Computed values

cadmium tin nitride (R3m) / LDA / density of states within about 0.2 eV of the Fermi level: 0.159 states/eV per atom / mean Fermi velocity: 1.906 10⁵ m/s
NbRu2Ag (Fm-3m) / RPBE / density of states within about 0.2 eV of the Fermi level: 1.304 states/eV per atom / mean Fermi velocity: 3.125 10⁵ m/s
WC-type molybdenum phosphide, applied [1-100]–[11-20] shear of +2.25% / AM05 / density of states within about 0.2 eV of the Fermi level: 0.378 states/eV per atom / mean Fermi velocity: 6.393 10⁵ m/s / energy relative to the unstrained cell: 2.621 meV/atom / shear stress: 2.635 GPa
PtAg3 (Pm-3m) / PBEsol / density of states within about 0.2 eV of the Fermi level: 0.336 states/eV per atom / mean Fermi velocity: 8.436 10⁵ m/s / shear modulus (Hill average): 40.70 GPa / Young's modulus (Hill average): 112.2 GPa / elastic constant C11: 181.9 GPa / elastic constant C12: 138.9 GPa
MnFePtNi (Pmmm) / PBEsol / density of states within about 0.2 eV of the Fermi level: 1.039 states/eV per atom / spin polarisation near the Fermi level: -46.99 % / largest spin moment on one atom: 3.301 μB
CoPd (Cmmm) / PW91 / density of states within about 0.2 eV of the Fermi level: 0.982 states/eV per atom / spin polarisation near the Fermi level: -72.42 % / largest spin moment on one atom: 1.924 μB; vs measured: CoPd (alloy, Fm-3m): ordered moment 2 μB (for Co, neutron diffuse scattering)
PdNi5Sn2 (Pmm2) / RPBE / density of states within about 0.2 eV of the Fermi level: 0.651 states/eV per atom
Nb2CrSi6 (C222) / r2SCAN / density of states within about 0.2 eV of the Fermi level: 0.383 states/eV per atom
MnNiB2P2 (Pm), +1.2% (010) biaxial strain / PBEsol / density of states within about 0.2 eV of the Fermi level: 0.398 states/eV per atom / spin polarisation near the Fermi level: -10.09 % / largest spin moment on one atom: 1.528 μB / energy relative to the unstrained cell: 3.237 meV/atom / mean in-plane stress, positive in tension: 4.057 GPa
NiAs-type molybdenum mononitride (P63/mmc), applied [0001]–[11-20] shear of +1.5% / PBEsol / density of states within about 0.2 eV of the Fermi level: 0.462 states/eV per atom / mean Fermi velocity: 7.000 10⁵ m/s / energy relative to the unstrained cell: 2.099 meV/atom / shear stress: 4.517 GPa
InAlTe3 (Cm) / PBE+D3(BJ) / density of states within about 0.2 eV of the Fermi level: 0.280 states/eV per atom
Mn3AlC (Pm-3m) / WC / density of states within about 0.2 eV of the Fermi level: 1.061 states/eV per atom / spin polarisation near the Fermi level: -46.56 % / largest spin moment on one atom: 1.985 μB; vs measured: ordered moment 1.25 μB (perovskite type, for Mn)